Q: What does DFT-PBEsol give for YAgCd (space group C2/m, monoclinic)?
A: The volume is 21.9 Å³ per atom.

Q: What does rVV10 give for C18H8N4O2 (space group P21/c) (remark: without LO-TO splitting)?
A: The highest phonon wavenumber at q = 0 (without LO–TO splitting) is 3132 cm⁻¹.

Task: estimate the DFT-r2SCAN result for Cu2In2SiGeSe8 (space group C2, monoclinic).
Answer: volume 25.5 Å³ per atom

Q: What does BEEF-vdW give for Cr2NiSn3 (space group Cmmm, orthorhombic)?
A: The volume is 19.9 Å³ per atom.

Q: What does DFT-PBEsol give for NaMg2Zn2Bi3 (space group R-3m, rhombohedral)?
A: The formation energy from the elements is -0.13 eV/atom.

Q: What does DFT-PBEsol give for SrPbV2O8 (space group P-3, trigonal) (remark: doubtful)?
A: The electron effective mass m* is 5.57 m₀.

Task: estimate the DFT-r2SCAN result for Sr3SnS4 (space group Pm-3m).
Answer: incompressibility 54 GPa

Task: estimate the BEEF-vdW result for TaNbMn (space group Imma) (no spin).
Answer: density of states within about 0.4 eV of the Fermi energy 1.062 states/eV per atom

Q: What does DFT-PBEsol give for In3AlP2As2 (space group P3m1)?
A: The Voigt–Reuss–Hill shear modulus is 30.82 GPa, the VRH Young's modulus is 79.77 GPa, the elastic constant C11 is 108.3 GPa, the elastic constant C12 is 46.46 GPa and the elastic constant C13 is 35.61 GPa.

Q: What does DFT (LDA) give for ordered CdTe0.375Se0.625 (space group Cm, monoclinic) (remark: doubtful: it includes the strain energy of another functional's geometry)?
A: The formation energy from the elements is -0.30 eV/atom.

Task: estimate the PBEsol+DMFT result for Cu4CoAl5 (space group P4/mmm, tetragonal).
Answer: largest long-lived d-shell local moment in the paramagnetic state 0.303 μ_B, max. instantaneous d moment 1.320 μ_B and m*/m_band 1.291

Task: estimate the N12 result for ZnGa2Se4 (space group Fd-3m, cubic).
Answer: volume 21.5 Å³ per atom

Task: estimate the DFT-PBEsol result for Ru2NiPtSi2 (space group P4/mmm, tetragonal).
Answer: elastic constant C33 386.1 GPa, elastic constant C44 112.5 GPa, Poisson's ratio from the Hill-averaged bulk and shear moduli 0.319, polycrystalline longitudinal elastic wave velocity vl 5.825 km/s, polycrystalline shear wave velocity 3.006 km/s and Debye temperature derived from elastic moduli 430.6 K

Q: What does rVV10 give for C2H5N11O2 (space group P-1, triclinic) (under an applied pressure of 3 GPa)?
A: The computed lowest direct bandgap is 1.590 eV.

Q: What does PBEsol+DMFT give for Ru2Mn (space group P-3m1, trigonal) (remark: not the ground state)?
A: The largest long-lived d-shell local moment in the paramagnetic state is 2.945 μ_B and the max. instantaneous d moment is 3.264 μ_B.

Q: What does DFT-HSE06 give for MgNb5O12 (space group C2, monoclinic)?
A: The density of states within about 0.4 eV of the Fermi energy is 0.176 states/eV per atom.

Task: estimate the EAM (force field) result for MgZr4Co5 (space group P4/mmm, tetragonal).
Answer: volume 16.3 Å³ per atom

Task: estimate the DFT-PBEsol result for Au4AgGa (space group Cmmm, orthorhombic).
Answer: Debye temperature derived from elastic moduli 157.8 K

Task: estimate the OFR2 result for RuNi4Al5 (space group P4/mmm) (-0.75% uniaxial strain along [001]).
Answer: density of states within about 0.2 eV of the Fermi energy 0.483 states/eV per atom

Task: estimate the PET-OMAD-S (machine-learned potential) result for SrCu (space group P63/mmc, hexagonal).
Answer: elastic constant C44 7.70 GPa, Poisson's ratio from the Hill-averaged bulk and shear moduli 0.279, polycrystalline longitudinal elastic wave velocity vl 3.124 km/s, polycrystalline shear wave velocity 1.730 km/s and Debye temperature derived from elastic moduli 184.9 K

Task: estimate the BEEF-vdW result for Hf3C2Sb (space group P63/mmc, hexagonal).
Answer: volume 15.8 Å³ per atom

Task: estimate the SOGGA result for RhMnSe4 (space group C2/m, monoclinic) (remark: doubtful: it includes the strain energy of another functional's geometry).
Answer: formation energy from the elements -0.40 eV/atom

Task: estimate the DFT-PBEsol result for Cs3FeO4 (space group I4/mmm, tetragonal).
Answer: net spin moment 0.62 Bohr magnetons per atom

Task: estimate the DFT-HSE06 result for Ag2CuIn2 (space group I4mm, tetragonal).
Answer: volume 19.2 Å³ per atom

Task: estimate the DFT-PBEsol result for La2MnCuSi4 (space group Amm2).
Answer: density of states within about 0.2 eV of the Fermi energy 0.651 states/eV per atom, spin polarisation near the Fermi level -39.29 % and maximum atom-resolved spin moment 2.055 μ_B

Task: estimate the DFT-PBEsol result for Mg2HfSbO6 (space group R3, rhombohedral).
Answer: formation energy from the elements -2.57 eV/atom

Task: estimate the DFT (LDA) result for CoNi (space group Pmma, orthorhombic) (under an applied pressure of 20 GPa).
Answer: net spin moment 1.10 Bohr magnetons per atom
Experiment gives CoNi (alloy, Fm-3m) at ambient pressure a saturation moment per atom of 1.235 μB (magnetic induction).

Q: What does r²SCAN+rVV10 give for C8H12S4 (space group P-1, triclinic) (under an applied pressure of 1 GPa)?
A: The computed lowest direct bandgap is 1.672 eV.

Q: What does DFT-PBEsol give for Ag12In3Bi (space group Im-3m, cubic) (-3.6% uniaxial deformation along [001])?
A: The strain energy per atom is 0.972 meV per atom and the longitudinal stress in uniaxial tension (+) or compression (−) is -0.322 GPa.

Q: What does mBJ give for SiH4 (space group I-43m, cubic)?
A: The computed bandgap energy is 9.80 eV.

Task: estimate the DFT-r2SCAN result for W4ReMo3Sn4 (space group Amm2, orthorhombic) (-0.75% equibiaxial strain in (100)).
Answer: volume 18.4 Å³ per atom

Task: estimate the MN12-SX result for Cd3Be2Se4Te (space group R3m, rhombohedral).
Answer: computed bandgap energy 0.94 eV